DFT results

1. trigonal Be3PoTe2 in P3m1: r2SCAN+rVV10, quasi-harmonic to first order average linear CTE at room temperature (r2SCAN) 8.1 10⁻⁶/K, average linear thermal expansion coefficient from 300 to 1000 K calculated with r2SCAN 9.7 10⁻⁶/K, r2SCAN Grüneisen parameter γ at room temperature 0.93, isochoric temperature derivative of pressure at room temperature from r2SCAN 1.37 MPa/K
2. rhombohedral silver indium telluride in R3m, temperature: 300, bands: hse06: Boltzmann transport at a constant relaxation time (r2SCAN's bands fitted to HSE06's, with spin-orbit coupling) Seebeck coefficient S at room temperature and zero doping -35 μV K⁻¹
3. orthorhombic Ga2GeO21Ti8 in Imm2: B3LYP, of the electrons alone, at long wavelengths optical index n 1.947, birefringence Δn 0.630
4. chalcopyrite magnesium silicon phosphide: DFT (r2SCAN) volume per atom 20.8 Å³ per atom; vs measured: volume = 20.65 Å³/atom (diffraction)
5. α-germanium telluride in R3m: r2SCAN+rVV10 volume per atom 27.2 Å³ per atom; vs measured: GeTe (Fm-3m): volume = 27.27 Å³/atom (diffraction)
6. rhombohedral ordered Hg0.5Zn0.5TiO3 in R3: DFT (r2SCAN) B_0 165 GPa
7. rhombohedral Ge4Os3Ru in R3, temperature: 300: Boltzmann equation in r2SCAN+rVV10 average lattice thermal conductivity at room temperature (r2SCAN+rVV10) 8.2 W/m-K, smallest principal value of the lattice thermal conductivity tensor at room temperature from the Boltzmann transport equation with r²SCAN 7.91 W/m-K, ratio of largest to smallest principal lattice thermal conductivity at room temperature from the phonon Boltzmann equation at the r²SCAN level 1.11, mean relative phonon linewidth at room temperature (BTE, r2SCAN) 0.76 %, ratio of coherence conductivity κ_c to total lattice thermal conductivity κ_L at room temperature (BTE with the r2SCAN functional) 1.44 %
8. orthorhombic CoWZr in Imma, (101)-oriented surface: DFT (r2SCAN) WF 3.05 eV
9. KNaScInO4 in R3m: DFT (r2SCAN) B_0 107 GPa
10. cubic MgNi4Th in F-43m: DFT (r2SCAN) B_0 139 GPa
11. tetragonal AlGaO3 in I-4m2: DFT (r2SCAN) optical dielectric constant calculated with r2SCAN 3.43
12. CsIn2Sb2 in P-3m1, (20-21) surface: r2SCAN+rVV10 WF 3.09 eV
13. monoclinic bismuth niobate in C2/c: DFT (r2SCAN) enthalpy of formation -2.29 eV per atom
14. rock-salt SnP in Fm-3m: DFT (r2SCAN) calculated energy band gap 0.00 eV
15. monoclinic beryllium orthovanadate in C2: DFT (r2SCAN) elastic shear modulus 55 GPa, elastic modulus 144 GPa
16. tetragonal HfPd8 in I4/mmm: DFT (r2SCAN) density ρ 12.40 g/cm3, signed distance to the hull of all other phases (positive above) -18 meV per atom, cohesive energy (E_coh) 4.81 eV per atom, total density of states (TDOS) at E_F 0.84 per eV per atom